## AgAlO2 in Pna21, (010) surface, 10.3 Å film
HSE06@PBE results
calculated band gap: 2.2 eV
observed: bulk AgAlO2 (Pna21): band gap = 2.83 eV

## tetragonal Ti2ZrSnO8 in I-4, no. 82
WC results
calculated band gap: 2.1 eV

## monoclinic Cd3HgZnTe5(010) surface in Cm, no. 8, 6.8 Å slab
PBE0@PBE results
calculated band gap: 2.8 eV

## monoclinic Ge3SnSi2N8 in Pm, no. 6
HSE06@PBE results
calculated band gap: 3.4 eV

## NiRu in P4/mmm, (110) surface, 9.0 Å film
r2SCAN meta-GGA results
calculated band gap: 0.0 eV

## WZ indium phosphide(10-10) surface, 14.6 Å slab
HSE06@PBE results
calculated band gap: 1.4 eV
observed: InP (P63mc): band gap = 1.42 eV (nanostructure, 300 K, photoluminescence)

## Sc3InAlN5 in Imm2, (010) surface, 4.5 Å film
r2SCAN meta-GGA results
calculated band gap: 1.6 eV

## hexagonal WCr2P3 in P-6m2, no. 187
r2SCAN meta-GGA results
calculated band gap: 0.0 eV

## β-gallium(III) selenide(010) surface in Cc, no. 9, 17.5 Å slab
PBE0@PBE results
calculated band gap: 2.9 eV
observed: bulk Ga2Se3 (β, Cc): band gap = 2.04 eV (77 K, indirect, electroabsorption)

## monoclinic Al6PSb4As in Pm, no. 6
DFT (PBEsol) results
calculated band gap: 0.5 eV

## O1-cobalt dioxide in P-3m1, no. 164, ultrathin sheet, N = 5 layers
LDA (VWN) results
calculated band gap: 0.0 eV

## rhombohedral Sn3SeS5 in R3, no. 146
PBE+D3(BJ) results
calculated band gap: 1.0 eV

## Si5GeP6, ultrathin sheet
HSE06@PBE results
calculated band gap: 2.5 eV

## monoclinic NbMoS4 in Cm, no. 8, ultrathin sheet, N = 3 layers
revPBE results
calculated band gap: 0.0 eV

## hexagonal gallium nitride(10-10) surface, 5.5 Å slab
GLLB-SC results
calculated band gap: 3.7 eV
observed: bulk GaN (P63mc): band gap = 3.5 eV (bulk)

## ferroelectric LiNbO3 in R3c, (11-20) surface, 10.3 Å film
HSE06@PBE results
calculated band gap: 5.1 eV
observed: bulk LiNbO3 (ferroelectric, R3c): optical gap = 3.78 eV (direct, optical absorption)

## orthorhombic Cd3SeS2(100) surface in Imm2, no. 44, 4.2 Å slab
DFT (PBEsol) results
calculated band gap: 2.0 eV

## hexagonal antiperovskite Ba3NSb
vdW-DF-C09 results
calculated band gap: 0.6 eV

## GeSiO4 in P21/c, (010) surface, 6.6 Å film
HSE06@PBE results
calculated band gap: 4.6 eV

## Ge2Si3C3Sn2 in R3m, (11-20) surface, 3.6 Å film
DFT (PBE) results
calculated band gap: 0.8 eV

## rhombohedral PdPtF6(11-20) surface in R-3, no. 148, 10.5 Å slab
DFT (PBEsol) results
remark: doubtful: the gap is so narrow that the bands may be crossed or inverted
calculated band gap: 0.1 eV

## tetragonal YFe2Si2(100) surface in I4/mmm, no. 139, 7.8 Å slab
DFT (PBE) results
remark: doubtful
calculated band gap: 0.0 eV

## monoclinic Al4N3F3(100) surface in C2, no. 5, 12.2 Å slab
PBE0@PBE results
calculated band gap: 3.7 eV

## monoclinic Mo3Co3SnGeSi2 in Pm, no. 6
r2SCAN meta-GGA results
calculated band gap: 0.0 eV

## CaF2-type nickel disilicide(111) surface, 18.7 Å slab
r2SCAN meta-GGA results
calculated band gap: 0.0 eV

## monoclinic HfSSe in C2/m, no. 12, ultrathin sheet, N = 5 layers
DFT (PBEsol) results
calculated band gap: 0.5 eV

## double perovskite strontium nickel tungstate(100) surface in I4/m, no. 87, 5.6 Å slab
DFT (PBE) results
remark: not the ground state
calculated band gap: 0.7 eV
observed: Sr2NiWO6 (I4/m): optical gap = 3.17 eV (from a Tauc plot for direct transitions, at room temperature, by diffuse reflectance, on a powder)

## Al3NP2 in P3m1
PBE+D2 results
remark: doubtful: the gap is so narrow that the bands may be crossed or inverted
calculated band gap: 0.1 eV

## tetragonal ordered Sc0.75In0.25N(110) surface in P4/mmm, no. 123, 11.4 Å slab
HSE06+D3(BJ)-ATM results
calculated band gap: 1.9 eV

## monoclinic zinc metastannate(100) surface in C2/m, no. 12, 19.0 Å slab
HSE06@PBE results
calculated band gap: 2.2 eV
observed: ZnSnO3 (phase not stated): band gap = 3.5 eV (1e+20 carriers per cm³)

## trigonal ordered InSe0.5S0.5 in P3m1, no. 156, ultrathin sheet, N = 3 layers
PBE+D3(BJ) results
calculated band gap: 0.9 eV

## orthorhombic hafnium oxide(010) surface in P21212, no. 18, 7.7 Å slab
HSEsol results
calculated band gap: 3.2 eV
observed: bulk HfO2 (phase not stated): band gap = 5.8 eV